Q: What does PBE+D3(BJ) give for Sb4Se3SI4 [Pm]?
A: The energy of mixing from SbSeI and SbSI in the Pnma structure is 1.842 meV/atom.

Q: What does DFT-LDA give for a neutral Te-on-In antisite in InGa3TeSe3 [P3m1] (under -0.75% of biaxial strain in the (0001) plane (on the ordered crystal's own axes), 32-atom cell) (remark: doubtful)?
A: The net spin moment of the cell is 0.000 μB and the largest spin moment on one atom is 0.000 μB.

Task: estimate the SevenNet-0 (machine-learned potential) result for Ba3SnRu2O9 [P-3m1].
Answer: formation energy -1.89 eV/atom

Q: What does r2SCAN+rVV10 give for a (110)-oriented surface of orthorhombic RuCoNiGe$_6$ [Imm2, orthorhombic] (9.8 Å film)?
A: The density of states within about 0.2 eV of the Fermi level is 0.590 states/eV per atom.

Task: estimate the rigid-ion Morse (force field) result for the (100) surface of MgSiO3 [C2/m] (10.3 Å film).
Answer: surface energy 1.23 J/m2

Q: What does DFT-LDA give for orthorhombic Y$_2$CN$_3$Br [Cmmm, orthorhombic] (remark: doubtful: it includes the strain energy of another functional's geometry)?
A: The formation energy is -1.59 eV/atom.

Task: estimate the MACE-MPA-0+D3(BJ) (machine-learned potential) result for In5P2As3 [R3m].
Answer: shear modulus (Hill average) 23.12 GPa, Young's modulus (Hill average) 61.85 GPa, elastic constant C11 102.1 GPa, elastic constant C12 47.89 GPa, elastic constant C13 40.20 GPa and elastic constant C33 110.4 GPa

Q: What does DFT (PBEsol) give for a (100)-oriented surface of tetragonal In$_2$GaP$_3$ [I-4m2, tetragonal] (8.1 Å film)?
A: The surface energy is 0.71 J/m2.

Q: What does DFT-LDA give for an isolated sheet of rhombohedral GeBi$_2$Te$_4$ [R-3m, rhombohedral] (1 layer)?
A: The electron affinity is 4.30 eV.

Q: What does MACE-MPA-0 (machine-learned potential) give for orthorhombic MgCdZnO$_3$ [Imm2, orthorhombic]?
A: The shear modulus (Hill average) is 31.25 GPa, the Young's modulus (Hill average) is 85.28 GPa, the Poisson's ratio (Hill average) is 0.364, the longitudinal speed of sound in a polycrystal is 5.388 km/s, the transverse speed of sound in a polycrystal is 2.488 km/s and the elastic Debye temperature is 348.6 K.

Q: What does DFT (PBEsol) give for a (110) film of NbRh (about 8 Å thick, with Cu for the outermost Rh)?
A: The work function is 4.12 eV.

Task: estimate the DFT (PBE) result for MgCd3Zn4O8 [P3m1].
Answer: mean electron effective mass 0.11 m_e

Task: estimate the HSE03 result for a (001)-oriented surface of alpha-cristobalite germanium(IV) oxide (11.0 Å film).
Answer: calculated smallest direct gap 3.440 eV
In the lab, bulk GeO2 (rutile, P42/mnm) shows a band gap of 4.68 eV (10 K, optical absorption).

Task: estimate the r2SCAN meta-GGA result for a (100)-oriented surface of tetragonal Al$_3$PAs$_2$ [I-4m2, tetragonal] (5.9 Å film).
Answer: calculated band gap 0.55 eV

Task: estimate the PET-MAD-S 1.6+D3(BJ) (machine-learned potential) result for MgZn3Ge2Si2N8 [P1].
Answer: shear modulus (Hill average) 110.0 GPa, Young's modulus (Hill average) 276.1 GPa, highest zone-centre vibration of the computed cell 876.6 cm⁻¹ and energy of mixing from Mg2GeSiN4 and Zn2GeSiN4 in the Pc structure 1.220 meV/atom

Task: estimate the HSE06 hybrid DFT result for Mg2Si [Fm-3m].
Answer: calculated widest gap near the Fermi level 0.577 eV and calculated gap between filled and empty levels 0.577 eV
In the lab, Mg2Si (Fm-3m) shows a band gap of 0.77 eV (extrapolated to 0 K).